Calculated properties

rev-vdW-DF2 gives Au3AgRu2O10 [Pmm2] a mean atomic volume of 14.8 Å³/atom.
rVV10 predicts that CuC3NH4I [P-1] has a mean atomic volume of 12.6 Å³/atom. When it is measured, the volume is 13.11 Å³/atom (293 K, diffraction).
PBEsol predicts that Zn3MgHg2Be6Te12 [Cm] has a mean atomic volume of 26.3 Å³/atom.
r²SCAN gives Hg4CdSe3S2 [P1] a mean atomic volume of 28.1 Å³/atom.
r²SCAN predicts that NiRbCsCl5 [Imm2] has a mean atomic volume of 31.2 Å³/atom.
r²SCAN gives Sc5SiTe4 [I4/m] a mean atomic volume of 24.7 Å³/atom.
SG4 predicts that Mo3Sb [Pm-3n] has a mean atomic volume of 16.2 Å³/atom.
EAM (force field) gives TaCo [Cmcm] (remark: doubtful: it relaxed to a cell whose proportions differ from the given one's by over 8%) a mean atomic volume of 14.5 Å³/atom.